Computed values

[revPBE+D3] Cr₂O₃ (space group R3̄c): static dielectric constant κ = 14.8 [measured: static permittivity 12 (at 1.75-2 MHz)]
[BEEF-vdW] Th3P4-type Nd₃Te₄: ΔE_f = -1.40 eV per atom
[SCAN] pyrite-type RhSe2 (space group Pa-3): ΔE_f = -0.44 eV per atom
[r2SCAN0] Mo2BC (space group Cmcm): Debye characteristic temperature = 764 K [measured: Debye temperature 529 K (complex orthorhombic, calorimetric, nominal composition)]
[DD-RSH-CAM with spin-orbit coupling] NaAsS₂ (space group P2₁/c), based on the r2SCAN crystal structure: calculated E_g = 2.55 eV [measured: band gap 2.23 eV]
[r2SCAN+rVV10] BaTi₅O₁₁ (space group P2₁/c): atomisation energy per atom = 6.85 eV per atom
[r2SCAN+D3] A15 Nb₃Ge (space group Pm3̄n): ΔE_f = -0.35 eV per atom
[G0W0 and the Bethe-Salpeter equation, for the lowest exciton, which may be dark or indirect] Ba5Nb4O15 (space group P-3m1), on the r2SCAN structure: calculated E_g,opt = 3.87 eV [measured: optical gap 3.91 eV (at an unstated temperature, from the onset of diffuse reflectance, on a powder)]